| formula | space group | functional | result | measured |
|---|---|---|---|---|
| cesium yttrium mercury selenide CsYHgSe3 | Cmcm | PBE0 | ΔEf -1.44 eV atom⁻¹ | - |
| cubic spinel germanium nitride | - | r²SCAN, Reuss's bound at 300 K | K0 238 GPa | bulk modulus = 295 GPa (γ, spinel, equation of state) |
| Co2MnGe | Fm-3m | rev-vdW-DF2 | a-axis lattice constant 5.696 angstrom | a = 5.743 Å (L2_1 full Heusler) |
| GaBr3 (gallium tribromide) | P21/c | vdW-DF2 | ΔEf -0.78 eV atom⁻¹ | GaBr3 (phase not stated): formation enthalpy = -92.4 kcal/mol (298 K) |
| monoclinic germanium phosphide | - | optB86b-vdW | ΔEf -0.02 eV atom⁻¹ | formation enthalpy = -21 kJ/mol (298.15 K) |
| calcium zinc nitride CaZn2N2 | P-3m1 | vdW-DF3-opt2 | atomic volume 12.2 A^3/atom | - |
| NiNb2O6 (nickel niobate) | Pbcn | PBE+U | calculated min. direct gap 3.27 eV | band gap = 2.2 eV (columbite-type orthorhombic) |
| α-silver gallium oxide | - | LAK | rigidity modulus μ of the isotropic aggregate 42.8 GPa; polycrystalline Young's modulus E 117 GPa; ν (polycrystalline) 0.365; single-crystal elastic constant C11 248 GPa; single-crystal elastic constant C12 82.8 GPa; single-crystal elastic constant C13 63.2 GPa | - |
| Ba(N3)2 (barium azide) | P21/m | B3LYP | ΔEf -0.07 eV atom⁻¹ | formation enthalpy = -22.3 kJ/mol (monoclinic, 298 K) |
| layered perovskite distrontium ruthenate | - | HSE06 | ΔEf -2.18 eV atom⁻¹ | - |
| titanite-type CaSi2O5 | C2/c | r²SCAN | cohesive energy per atom 6.32 eV atom⁻¹ | - |
| orthorhombic silver chromate | - | optB88-vdW | atomic volume 13.9 A^3/atom | volume = 13.99 Å³/atom (diffraction) |